Calculated properties

| compound | symmetry | case | measured | method | remark | result |
|---|---|---|---|---|---|---|
| HgTeO4 | P2/c | - | - | r2SCAN+rVV10 | - | phonon mean free path at 50% cumulative lattice thermal conductivity at 300 K (BTE, r2SCAN) 24.0 nm; fractional four-phonon contribution to the inverse lifetime of heat-carrying phonons at 300 K from Boltzmann transport theory at the r2SCAN level 12.0 % |
| SrAg2SiS4 | I-42m | - | band gap = 2.08 eV (tetragonal) | HSE06 hybrid DFT | - | calculated band gap 1.76 eV |
| metamunirite (sodium vanadium trioxide) | - | - | - | AMSET (on r2SCAN's bands) | - | electron mobility in the photodiode 0.8 cm²/Vs; hole mobility in the photodiode 0.5 cm²/Vs |
| ordered MgSe0.75S0.25 | R3m | - | - | HSE06 hybrid DFT | - | calculated band gap 3.63 eV |
| Y3SiSe2 | Immm | spin-orbit: if heavy | - | r2SCAN meta-GGA | - | 300 K resistivity of 8-nm-wide square nanowires from r2SCAN, corrected for spin-orbit interaction where applicable 31.8 micro-ohm cm |
| Pb2EuI6 | R-3m | - | - | r2SCAN+rVV10 | - | formation energy -1.10 eV/atom |
| rhombohedral elemental antimony | - | - | volume = 30.14 Å³/atom (diffraction) | r2SCAN+D4 | - | volume 30.8 Å³/atom |
| LaBiO3 | R3c | - | - | r2SCANh | - | optical dielectric constant 4.76; min ω_opt(Γ) 85 cm⁻¹; highest Γ-point phonon frequency including LO–TO splitting 567 cm⁻¹ |
| LuMn6AlGe5 | P6mm | - | - | r2SCAN+DMFT at 600 K with a fixed double counting, paramagnetic, with an assumed rate for phonons | - | DMFT resistivity at 600 K 166 micro-ohm cm; DMFT thermopower in the paramagnetic state at 600 K -3 uV/K |
| nitratine (NaNO3) | R-3c | - | density = 2260 kg/m³ (solid) | HSE06 hybrid DFT | - | calculated E_g (direct) 5.49 eV; mass density 2.22 g cm⁻³; decomposition energy (negative if stable) -243 meV per atom |
| ilmenite-type LiAsO3 | R-3 | start: r²SCAN | - | G₀W₀@r2SCAN | - | smallest vertical quasi-particle gap at the G₀W₀ level with an r²SCAN reference 7.58 eV; G₀W₀/r²SCAN gap difference E_g(direct) − E_g(fundamental) 0.22 eV |
| ordered ZnSe0.8S0.2 | I-4 | - | - | r2SCAN+rVV10 | - | mass density 5.15 g cm⁻³; decomposition energy (negative if stable) 3 meV per atom; E_coh 3.08 eV/atom |
| chalcopyrite BeGeAs2 | - | - | - | HSEsol, of the electrons alone, at long wavelengths | - | refractive index anisotropy (Δn) 0.012; index of refraction 3.249 |
| (113) TaMn2Pd9 surface | P4/mmm | - | - | r2SCAN meta-GGA | - | WF 4.80 eV |
| (001) InGe3C3N surface | Pm | - | - | r2SCAN meta-GGA | may be polar | surface energy 1.80 J m⁻² |
| zinc-blende ZnSe | F-43m | (110) surface | ionisation energy = 6.82 eV ((110) face, photothreshold) | r2SCAN+rVV10 | - | IP 5.95 eV |
| Ca4Mg3H14 | P-62m | - | - | r2SCAN+rVV10 | - | mass density 1.81 g cm⁻³; decomposition energy (negative if stable) 2 meV per atom; E_coh 2.76 eV/atom |
| InSiS3 | P-31m | start: r²SCAN | - | G₀W₀@r2SCAN | - | smallest vertical quasi-particle gap at the G₀W₀ level with an r²SCAN reference 3.52 eV; G₀W₀/r²SCAN gap difference E_g(direct) − E_g(fundamental) 0.51 eV |
| MnZr2Se4 | C2/m | - | - | r2SCAN meta-GGA | - | shear modulus G 38 GPa; elastic modulus 96 GPa |
| (111) half-Heusler MnAuSn surface | - | - | - | r2SCAN meta-GGA | - | surface energy 1.00 J m⁻² |
| LiCu | Fd-3m | - | - | r2SCAN meta-GGA | - | K_0 61 GPa |
| WMoSi4 | P4/mmm | (001) surface | - | r2SCAN meta-GGA | - | surface energy 2.58 J m⁻² |
| titanium monoarsenide (TiAs) | P63/mmc | - | - | r2SCAN meta-GGA | - | magnetic moment 0.00 Bohr magnetons per atom |
| clinohedrite (CaZnSiO4·H2O) | - | - | - | Boltzmann equation in r2SCAN | - | r2SCAN BTE coherent share of κ_lat at 300 K 8.00 %; κ_L,max/κ_L,min at 300 K (r2SCAN, BTE) 1.38; lattice thermal conductivity along the least conductive direction at 300 K (BTE, r2SCAN) 3.60 W m⁻¹ K⁻¹; mean relative phonon linewidth at 300 K (BTE, r2SCAN) 2.30 %; lattice thermal conductivity (κ_xx + κ_yy + κ_zz)/3 at 300 K in r2SCAN 4.4 W m⁻¹ K⁻¹ |